Calculated properties

CuAu-type NbIr, Re(Ir), 1-in-16 replacement; DFT-HSE06 (remark: doubtful: it includes the strain energy of another functional's geometry); ΔE_sub: 1.86 eV
Al3InSe4 (space group Cm); HSE06+D3(BJ); calculated band-gap energy: 1.86 eV
SrPtGe (space group P213), (001) surface, 9.9 Å film; DFT-PBEsol; surface energy per unit area: 1.09 J/m^2
(101)-oriented AgCu4 surface (space group P4/mmm), 10.6 Å thick layer; DFT-r2SCAN; E_vac − E_F: 4.39 eV
IrNiAg5 (space group Cm); MACE-MPA-0 (machine-learned potential); B_0: 116 GPa
SrMg2AuGa (space group I4mm), Mg(Ga) (q = 0), simulation box of 25 atoms; DFT-HSE06; DOS within ~0.4 eV of E_F: 0.462 states/eV per atom
K3Cu3P2 (space group R-3m); DFT-r2SCAN; unit-cell parameter a: 5.664 Å; c: 19.95 Å [measured: a = 5.72, c = 19.93 Å (diffraction)]
PtSe2Br2 (space group C2/m), sheet, 1 layer; HSE06+D3; calculated band-gap energy: 1.29 eV
YNi3Zn2 (space group Cmmm), O(i) (q = 0), simulation box of 36 atoms; DFT-r2SCAN; maximum change in position of a host atom: 0.342 Å
AlInN2 (space group P4/mmm); DFT-r2SCAN; B_0: 221 GPa
digallium pentatelluride (space group I4/m); DFT-r2SCAN; unit-cell parameter a: 8.143 Å; c: 6.917 Å [measured: a = 7.913, c = 6.848 Å (tetragonal)]
MgCdTe2 (space group R3m), Ga(Mg) (site 1 of 2), 1-in-8 replacement; MACE-MPA-0+D3(BJ) (machine-learned potential); ΔE_sub: 1.68 eV
SrMgAu2Ga2 (space group P-3m1); DFT-r2SCAN; DOS within ~0.2 eV of E_F: 0.322 states/eV per atom
LiAg2BiCl6 (space group R3), V(Cl) (q = 0) (site 1 of 2), simulation box of 30 atoms; DFT-HSE06; calculated largest E_g near the Fermi energy: 1.276 eV; calculated HOMO-LUMO gap: 1.263 eV; net spin magnetic moment per cell: 1 μ_B; largest atomic spin magnetic moment: 0.376 μ_B
Ta3Mo (space group P4/nmm), (001) surface, 13.0 Å film; MACE-MPA-0 (machine-learned potential); surface energy per unit area: 2.92 J/m^2
pyrochlore Lu2Zr2O7 (space group Fd-3m); DFT-PBEsol; electron band mass: 0.54 m_0
Sc5Bi4Te (space group I4/m), (110) surface, 13.2 Å film; PET-MAD-S 1.6 (machine-learned potential); surface energy per unit area: 0.76 J/m^2
Li2VGeO5 (space group P4/nmm), Pb substituting for Ge, 1 in 4; DFT-PBEsol; net spin magnetic moment per cell: 2 μ_B; largest atomic spin magnetic moment: 0.379 μ_B
In2GaPSb2 (space group P3m1); MACE-MPA-0 (machine-learned potential); Hill shear modulus: 21.95 GPa; E_VRH: 57.36 GPa; elastic tensor component C11: 85.09 GPa; elastic tensor component C12: 34.81 GPa; elastic tensor component C13: 28.60 GPa; elastic tensor component C33: 90.08 GPa
Y3Zn9Al2 (space group C2/m), neutral Y-on-Al antisite, 28-atom cell, from the pure elements; PET-MAD-S 1.6 (machine-learned potential); formation energy E_f: 1.43 eV
TiNb6Ga (space group Amm2), Hf substituting for Ti, 1 in 4; SOGGA; DOS within ~0.4 eV of E_F: 1.045 states/eV per atom
(010)-oriented NiAgCu2Al6 surface (space group Cm), 8.2 Å thick layer; DFT-HSE06; E_vac − E_F: 4.67 eV
V5Se2S2 (space group C2/m), Vac(V) (q = 0) (next to 2 S, 2 Se and 8 V), simulation box of 27 atoms; DFT-r2SCAN; DOS within ~0.4 eV of E_F: 0.713 states/eV per atom
(110)-oriented Ga2GeSe surface (space group I-42d), 10.1 Å thick layer; DFT-HSE06; ionization potential (IP): 5.17 eV
In3GaSb3As (space group Pm); HISS+SOC; calculated band-gap energy: 0.40 eV
(100)-oriented ScFeC2 surface (space group P4/nmm), 9.9 Å thick layer; DFT-r2SCAN; ⟨d_NN⟩: 1.758 Å; slab thickness between the outermost nuclei: 8.494 Å; minimum nearest-neighbour distance: 1.294 Å
Sc3PTe (space group P21/m); HISS; DOS within ~0.4 eV of E_F: 0.513 states/eV per atom
(10-10)-oriented Pt2Ga2Al surface (space group P-3m1), 11.0 Å thick layer; MS-PBEl (remark: doubtful: it includes the strain energy of another functional's geometry); surface energy per unit area: 1.65 J/m^2
Zr2Ir (space group I4/mcm), (101) surface, 10.6 Å film; DFT-r2SCAN; ⟨d_NN⟩: 2.691 Å; slab thickness between the outermost nuclei: 9.140 Å; minimum nearest-neighbour distance: 2.638 Å
(100)-oriented VW8 surface (space group I4/mmm), 18.8 Å thick layer; DFT-r2SCAN; surface energy per unit area: 4.31 J/m^2
delafossite silver gallium oxide (space group R-3m); DFT-HSE06; calculated largest E_g near the Fermi energy: 2.026 eV; calculated HOMO-LUMO gap: 2.026 eV [measured: band gap 2.38 eV (α, delafossite)]
MgRh4Ge6 (space group I-42m), (001) surface, 9.0 Å film; DFT-r2SCAN; calculated band-gap energy: 0.00 eV